Task: estimate the HSE06 hybrid DFT result for CsNdCdTe3 (Cmcm) (remark: 4f levels left out).
Answer: calculated bandgap energy 2.22 eV

Q: What does r²SCAN+rVV10 give for AcYCl6 (P-6)?
A: The ΔE_f is -2.80 eV atom⁻¹.

Task: estimate the r²SCAN+U result for Cs3Co2O5 (Pm).
Answer: calculated direct gap E_g^dir 1.70 eV

Task: estimate the r²SCAN+U result for Ti2OF5 (Imm2).
Answer: mass density 3.02 g cm⁻³

Task: estimate the PBEsol+DMFT at 600 K result for MnCaO2 (Pmmn) (double counting: following, kelvin: 600).
Answer: magnetic-ion contribution to the states at the poorer edge of the DMFT gap (0 if there is no gap or a wide band sets it) 0.0 % and mean long-time local moment on manganese in dynamical mean-field theory 4.9 μB

Q: What does an optimally tuned hybrid (PBE-based) give for ellisite (Tl3AsS3) (R3m)?
A: The short-range HFX fraction α_SR (tuned) is 19.2 % and the second central moment of the Wannier function used in the tuning procedure is 5.32 Å².

Q: What does HSE06 hybrid DFT give for NaAgBi2S4 (P2/m)?
A: The calculated direct gap E_g^dir is 2.03 eV.

Task: estimate the r2SCAN meta-GGA result for CrRbCsO4 (P3m1).
Answer: total magnetic moment per atom 0.00 μ_B/atom

Task: estimate the r2SCAN meta-GGA result for SrMn4Bi5 (P-6m2).
Answer: mass density 8.35 g cm⁻³, E_hull (compound itself excluded from the hull) 62 meV/atom, cohesive energy (E_coh) 2.82 eV atom⁻¹ and D(E_F) 0.24 per eV per atom

Task: estimate the r2SCAN meta-GGA result for copper chromite (I41md).
Answer: calculated direct gap E_g^dir 0.41 eV

Task: estimate the r2SCAN meta-GGA result for VCr4GaGe2 (I4/mcm).
Answer: largest local moment 3.02 μB, saturation magnetic polarisation J_s 0.00 T, magnitude of the spin polarization at the Fermi level 0.0 % and ferromagnetic stabilization energy relative to the lowest competing magnetic order -265.5 meV per magnetic atom

Q: What does r²SCAN0 give for potassium dihydrogen phosphate (Cm)?
A: The total magnetic moment per atom is 0.00 μ_B/atom.

Task: estimate the r2SCAN meta-GGA result for Cu2CaSrO4 (P4/mmm).
Answer: largest local moment 0.46 μB, saturation magnetic polarisation J_s 0.00 T and ferromagnetic stabilization energy relative to the lowest competing magnetic order -34 meV per magnetic atom

In experiments on YbAs (Fm-3m), the volume is 23.12 Å³/atom (diffraction).
Q: What does r2SCAN meta-GGA give for ytterbium arsenide (Fm-3m)?
A: The V/N is 24.1 Å3/atom.

Task: estimate the r2SCAN meta-GGA result for Zn2Hg4Pr (I4/mmm).
Answer: V/N 21.7 Å3/atom

Q: What does r²SCANh give for BaZnC2O6 (P212121)?
A: The calculated direct gap E_g^dir is 6.01 eV, the mass density is 4.13 g cm⁻³ and the E_hull (compound itself excluded from the hull) is 23 meV/atom.

Q: What does r2SCAN meta-GGA give for manganese orthosilicate (Pmn21)?
A: The total magnetic moment per atom is 0.00 μ_B/atom.

Task: estimate the r²SCAN+U result for Mn3CoO4 (Pm) (remark: the magnetic order is undecided).
Answer: largest local moment 4.01 μB, saturation magnetic polarisation J_s 0.23 T and ferromagnetic stabilization energy relative to the lowest competing magnetic order -128 meV per magnetic atom

Q: What does r2SCAN meta-GGA give for Sn4Au4Sc (P3m1)?
A: The mass density is 10.54 g cm⁻³, the E_hull (compound itself excluded from the hull) is 89 meV/atom, the cohesive energy (E_coh) is 3.70 eV atom⁻¹ and the D(E_F) is 0.32 per eV per atom.

Task: estimate the r2SCAN meta-GGA result for Mn3Fe8AlS16 (Pm).
Answer: largest local moment 3.96 μB, saturation magnetic polarisation J_s 0.50 T, magnitude of the spin polarization at the Fermi level 10 % and ferromagnetic stabilization energy relative to the lowest competing magnetic order -316 meV per magnetic atom

Task: estimate the PBE0 result for magnesium hafnate (C2/m).
Answer: calculated direct gap E_g^dir 6.92 eV, mass density 6.65 g cm⁻³ and E_hull (compound itself excluded from the hull) 81 meV/atom

Task: estimate the r²SCAN+rVV10 result for LiRbSb2O6 (P-1).
Answer: shear modulus of elasticity 43 GPa and Young's modulus of elasticity 110 GPa

Q: What does r²SCAN+rVV10 give for Tl2Au3KAs2 (R-3m)?
A: The ΔE_f is -0.21 eV atom⁻¹.

Q: What does HSE06 hybrid DFT give for AgAuI2 (P42/m)?
A: The V/N is 42.1 Å3/atom.